{"formula": "Sb2AsS2", "sg": "C2/m", "case": "at 1 GPa", "xc": "rVV10", "volume [Å³/atom]": 25.0, "experiment": "Sb2AsS2 (C2/m) at ambient pressure: volume 24.04 Å³/atom (diffraction)"}
{"formula": "RaMgPH", "sg": "P3m1", "case": "+0.5% biaxial strain in the (0001) plane", "xc": "r2SCAN+D3(BJ)", "volume [Å³/atom]": 22.6}
{"formula": "SrPdO3", "sg": "P6322", "xc": "rMS-RPBEl", "volume [Å³/atom]": 15.8}
{"formula": "MgScTi", "sg": "P3m1", "xc": "HSE12", "volume [Å³/atom]": 21.4}
{"formula": "MgCu2GeTe4", "sg": "I-42m", "xc": "PBEsol", "volume [Å³/atom]": 27.8}
{"formula": "Cs2SnGeF2Br4", "sg": "Pm", "xc": "vdW-DF2", "volume [Å³/atom]": 33.6}
{"formula": "Ca3AsF3", "sg": "P2_1/m", "xc": "PBEsol", "volume [Å³/atom]": 21.0}
{"formula": "Au2AgGa", "sg": "I4/mmm", "xc": "r2SCAN-L", "volume [Å³/atom]": 17.6}
{"formula": "Nb5Pt3", "sg": "Cmmm", "xc": "r2SCAN", "volume [Å³/atom]": 16.8}
{"formula": "AgAlSiTe4", "sg": "I-4", "xc": "PBEsol", "volume [Å³/atom]": 29.5}
{"formula": "In2Ga5N7", "sg": "R3m", "xc": "r2SCAN", "volume [Å³/atom]": 12.5}
{"formula": "BaGa2Te4", "sg": "P4/nbm", "xc": "PBEsol", "volume [Å³/atom]": 33.6}
{"formula": "InGa2P2Sb", "sg": "Cm", "xc": "r2SCAN+SOC", "volume [Å³/atom]": 24.6}
{"formula": "MgCd2Te3", "sg": "Cmc2_1", "xc": "MACE-MPA-0 (machine-learned potential)", "volume [Å³/atom]": 36.2}
{"formula": "SrCaIr4Ge4", "sg": "Cmmm", "xc": "SCAN", "volume [Å³/atom]": 18.0}
{"formula": "Hf4ZrCu", "sg": "P4/mmm", "xc": "SevenNet-l3i5 (machine-learned potential)", "volume [Å³/atom]": 20.8}
{"formula": "TaTiSb", "sg": "P4/nmm", "xc": "PET-MAD-S 1.6 (machine-learned potential)", "volume [Å³/atom]": 18.6}
{"formula": "WIn2SbO8", "sg": "Cmmm", "xc": "HSE06", "volume [Å³/atom]": 12.3}
{"formula": "rock-salt strontium monoxide", "case": "uniaxially strained by +1.5% along [001]", "xc": "PET-OMat-S (machine-learned potential)", "volume [Å³/atom]": 17.8, "experiment": "unstrained SrO (Fm-3m): volume 14.99 Å³/atom (diffraction)"}
{"formula": "BaPb5Sr2Ta4O18", "sg": "P-6", "xc": "PBEsol", "volume [Å³/atom]": 15.9}
{"formula": "CsKSb2O4", "sg": "C2", "xc": "SevenNet-0 (machine-learned potential)", "volume [Å³/atom]": 23.4}
{"formula": "zirconium chloride (ZrCl4)", "sg": "I-42m", "case": "at 8 GPa", "xc": "rVV10", "volume [Å³/atom]": 22.8, "experiment": "ZrCl4 (P2/c) at ambient pressure: volume 27.82 Å³/atom (diffraction)"}
{"formula": "Ag2Ga2SeSTe2", "sg": "C2", "case": "(001) in-plane biaxial strain of -0.5%", "xc": "PBEsol", "volume [Å³/atom]": 25.7}
{"formula": "Al2BiAsTe4", "sg": "P2/m", "xc": "BEEF-vdW", "volume [Å³/atom]": 28.5}